Computed values

* O<sub>6</sub>RuSnSr<sub>2</sub> (C2/m): MGGAC net spin moment 0.20 Bohr magnetons per atom
* AlB2-type CrB2 (P6/mmm), (10-11) surface, 3.9 Å film: HSE06 net spin moment 0.59 Bohr magnetons per atom
* Hf2VZn (P4/mmm), (110) surface, 20.8 Å film: PBEsol (remark: doubtful) net spin moment 0.09 Bohr magnetons per atom
* Cs<sub>2</sub>FeH<sub>4</sub> (I4/mmm): PBEsol net spin moment 0.29 Bohr magnetons per atom
* CoCuHfSc (F-43m): PBEsol net spin moment 0.01 Bohr magnetons per atom
* As<sub>2</sub>CrLa, (11-20)-oriented film, slab thickness of about 8 Å, indexed in the ordered cell, La atoms nearest the surface replaced with Y: PBEsol net spin moment 0.81 Bohr magnetons per atom
* Cu<sub>3</sub>SiTi<sub>2</sub> (P6<sub>3</sub>/mmc): HSEsol net spin moment 0.49 Bohr magnetons per atom
* CoMn<sub>2</sub>Sn (F-43m): LDA (remark: doubtful) net spin moment 0.75 Bohr magnetons per atom [measured: saturation moment per atom 0.745 μB (polycrystal, 5 K, SQUID)]